When Al5Pt2Ti in I4/mmm is calculated with EAM (force field) (remark: doubtful: it relaxed to a cell whose proportions differ from the given one's by over 8%), the lowest q = 0 optical phonon frequency ν_opt (minus sign if imaginary) is 84.42 1/cm.
We ran MACE-MPA-0 (machine-learned potential) on Zr2Pr2O5S2 in I4/mmm and found that its lowest q = 0 optical phonon frequency ν_opt (minus sign if imaginary) is 47.39 1/cm.
We ran r2SCAN on CoReO4 in Cmmm and found that its enthalpy of formation is -1.49 eV per atom.
We ran MN12-SX on RuCrP in Pnma ((001) in-plane biaxial strain of +2.4%) and found that its theoretical lowest direct bandgap is 0.619 eV and its highest spin moment of any atom is 3.674 Bohr magnetons.
When BiIn3Au2Ag10 in Pmmm is calculated with r2SCAN, the V/N is 18.9 Å3/atom.
When C4H4GaI3N2 in P-1 (P = 4 GPa) is calculated with rVV10 (remark: without LO-TO splitting), the top zone-centre optical mode is 3133 1/cm.
When SnGeSi10 in P3m1 is calculated with HSE06 (remark: doubtful: it includes the strain energy of another functional's geometry), the enthalpy of formation is 0.06 eV per atom.
We ran rigid-ion Morse (force field) on MgSiO3 post-perovskite and found that its V/N is 8.7 Å3/atom. Experiment gives MgSiO3 (Pbca) a volume of 10.42 Å³/atom (diffraction).
We ran MACE-MPA-0 (machine-learned potential) on Ba4PtOI2 in P2/m and found that its V/N is 36.0 Å3/atom.
We ran SCAN on SnIrMnTi in F-43m and found that its enthalpy of formation is -0.49 eV per atom.
When Ga2Al5Sb7 in R3m (+2% biaxial strain in the (0001) plane, other dimensions held) is calculated with PBEsol (remark: doubtful: the gap is so narrow that the bands may be inverted), the conduction-band effective mass is 0.05 m₀.
We ran PBEsol on Ga5In3N5As3 in Pmm2 and found that its DOS within ~0.4 eV of EF is 0.129 states/eV per atom.
When Ag5Mn in Cmmm is calculated with HSE06, the enthalpy of formation is -0.02 eV per atom.
We ran LDA on In3PBi2 in P4/mmm and found that its DOS within ~0.2 eV of EF is 0.541 states/eV per atom.
When NaICl2 in P63/mmc is calculated with GW (G₀W₀@r²SCAN), the theoretical band-gap energy is 4.37 eV.
We ran r²SCAN+SOC on MnPt5 in P4/mmm (remark: not the ground state) and found that its DOS within ~0.2 eV of EF is 1.042 states/eV per atom, its highest spin moment of any atom is 3.979 Bohr magnetons and its maximum absolute site-resolved orbital moment m_orb is 0.026 Bohr magnetons.
When Sn2NbTaZrHf in Aem2 is calculated with HSE06 (remark: doubtful: it includes the strain energy of another functional's geometry), the enthalpy of formation is -0.42 eV per atom.
We ran PBEsol on Co3Ag3Mo2 in Amm2 (+1.5% [010] uniaxial strain) and found that its DOS within ~0.2 eV of EF is 1.101 states/eV per atom, its spin polarization ratio near the Fermi energy is -0.06 %, its highest spin moment of any atom is 0.590 Bohr magnetons, its strain energy per atom is 1.680 meV/atom and its uniaxial normal stress (compression negative) is 2.216 GPa.
We ran HSE06 on In2AlP2As in P3m1 and found that its conduction-band effective mass is 0.11 m₀.
When C10H10O4Te2 in P-1 is calculated with HSE06+D3, the calculated density is 2.483 g/cm3, the average nearest-neighbour interatomic distance is 1.199 Å, the lattice constant a is 5.675 Å, the b-axis lattice constant is 6.825 Å, the c lattice constant is 8.379 Å and the mean distance between the tellurium site and the 2 closest atoms is 2.122 Å.
We ran PET-OMat-S (machine-learned potential) on FePt2B in Pnma and found that its lowest q = 0 optical phonon frequency ν_opt (minus sign if imaginary) is -33.05 1/cm.
When NiLiI4 in P2/m is calculated with r²SCAN+rVV10, the mean distance between the nickel site and the 6 closest atoms is 2.712 Å.
When CdCu2SrSb2 in P-3m1 is calculated with PET-MAD-S 1.6 (machine-learned potential), the V/N is 22.7 Å3/atom.
We ran HSE06+D3(BJ) on W3NbS7Te in P3m1 and found that its DOS within ~0.4 eV of EF is 0.176 states/eV per atom.